First-principles data

Q: What does optB88-vdW give for In2Al (space group I4/mmm) (remark: doubtful)?
A: The mean Fermi velocity is 9.970 10⁵ m/s.

Q: What does rev-vdW-DF2 give for AuGaO2 (space group P4mm)?
A: The mean Fermi velocity is 2.217 10⁵ m/s.

Q: What does PBE give for PtCoOSe (space group R3m) (+3% strain along the [11-20] axis, no transverse cell relaxation)?
A: The mean Fermi velocity is 3.055 10⁵ m/s, the energy relative to the unstrained cell is 6.035 meV/atom and the uniaxial stress, positive in tension is 4.590 GPa.

Q: What does PBEsol give for AgCuAl (space group P3m1) (+4.5% shear deformation between [1-100] and [11-20])?
A: The mean Fermi velocity is 9.279 10⁵ m/s, the energy relative to the unstrained cell is 3.831 meV/atom and the shear stress is 1.828 GPa.

Q: What does PBEsol give for CsCl-type MgPd (remark: doubtful)?
A: The mean Fermi velocity is 6.449 10⁵ m/s.

Q: What does PBEsol give for ordered Rb0.5Li0.5Au (space group P4/mmm) (remark: doubtful)?
A: The mean Fermi velocity is 6.189 10⁵ m/s.

Task: estimate the LDA result for InP (space group P4/nmm).
Answer: mean Fermi velocity 3.892 10⁵ m/s

Task: estimate the r2SCAN result for CoNiSnSi (space group P4mm) (-1.5% (001) biaxial strain, out-of-plane dimension fixed).
Answer: mean Fermi velocity 3.635 10⁵ m/s, energy relative to the unstrained cell 6.973 meV/atom and mean in-plane stress, positive in tension -5.372 GPa

Task: estimate the PBE result for TaNbAsP (space group Imm2) (biaxial ε_∥ = +1.5%, (010) plane).
Answer: mean Fermi velocity 3.313 10⁵ m/s

Task: estimate the PBE+D3(BJ) result for CuScAsCl (space group R3m) (fixed CuAlAsCl cell) (remark: doubtful).
Answer: mean Fermi velocity 2.893 10⁵ m/s

Q: What does revTPSS give for body-centered cubic Au?
A: The mean Fermi velocity is 14.17 10⁵ m/s, the elastic constant C11 is 166.7 GPa, the elastic constant C12 is 175.3 GPa and the elastic constant C44 is 80.04 GPa.

Q: What does LDA give for GaSn3 (space group Fm-3m) (remark: doubtful)?
A: The mean Fermi velocity is 9.891 10⁵ m/s.

Task: estimate the PBEsol result for ordered Hf0.5Ti0.5N (space group P-6m2) (+1.5% shear deformation between [11-20] and [1-100]) (remark: doubtful).
Answer: mean Fermi velocity 4.351 10⁵ m/s

In experiments on MnTe (P63/mmc), the ordered moment is 4.62 μB (for Mn, at 2 K, by neutron diffraction, on a single crystal).
Task: estimate the AM05 result for MnTe (space group P6_3/mmc) (biaxial ε_∥ = -1.5%, (0001) plane).
Answer: mean Fermi velocity 3.289 10⁵ m/s, largest spin moment on one atom 3.735 μB, energy relative to the unstrained cell 2.187 meV/atom and mean in-plane stress, positive in tension -1.146 GPa

Q: What does PBE give for CdAl (space group R-3m) (remark: doubtful)?
A: The mean Fermi velocity is 13.46 10⁵ m/s.

Task: estimate the PBEsol result for CdGeP2 (space group R3m) (biaxial ε_∥ = -1.5%, (0001) plane) (remark: doubtful).
Answer: mean Fermi velocity 3.784 10⁵ m/s

Q: What does PBEsol give for ScTaMnCo (space group P4mm)?
A: The mean Fermi velocity is 2.545 10⁵ m/s and the largest spin moment on one atom is 0.036 μB.

Task: estimate the PBE result for TlGaBi2 (space group P4/mmm) (+0.8% strain applied along the [100] axis) (remark: doubtful).
Answer: mean Fermi velocity 6.080 10⁵ m/s

Q: What does PBE give for PtAg (space group P6_3/mmc) (fixed CoAg cell)?
A: The mean Fermi velocity is 9.203 10⁵ m/s.

Q: What does PBEsol+D3(BJ) give for bcc Al (remark: doubtful)?
A: The mean Fermi velocity is 16.23 10⁵ m/s.

Task: estimate the PBE result for AuNiSeTe (space group R3m) (under 12 GPa pressure).
Answer: mean Fermi velocity 6.497 10⁵ m/s

Q: What does r2SCAN give for VN (space group P-6m2) (fixed NbN cell)?
A: The mean Fermi velocity is 2.155 10⁵ m/s.

Q: What does r2SCAN give for beta1-Ni3Si (biaxial ε_∥ = +3.6%, (111) plane)?
A: The mean Fermi velocity is 1.693 10⁵ m/s.

Task: estimate the LDA result for ThSi2 (space group I4/mmm).
Answer: mean Fermi velocity 5.882 10⁵ m/s and energy relative to the I41/amd structure 307.4 meV/atom